Calculations on InO (I4/mmm) (+2% biaxial strain in the (001) plane, other dimensions held) with TASK yield a calculated smallest direct gap of 1.458 eV. Calculations on Li4BaSb2 (R-3m) with PET-OMAD-S (machine-learned potential) yield a shear modulus (Hill average) of 22.31 GPa, a Young's modulus (Hill average) of 53.81 GPa, an elastic constant C11 of 70.01 GPa, an elastic constant C12 of 14.85 GPa, an elastic constant C13 of 10.39 GPa and an elastic constant C33 of 64.08 GPa. Calculations on Cu4O3S (I-42m) with RPA@r2SCAN yield an energy of mixing from CuO and CuS in the P42/mmc structure of 74.13 meV/atom. With WC, we obtain for Heusler Co2FeGe (+2.4% strain applied along the [110] axis) a net magnetic moment of 1.4 μB/atom. In experiments on unstrained Co2FeGe (full-Heusler, Fm-3m), the saturation moment per atom is 1.435 μB.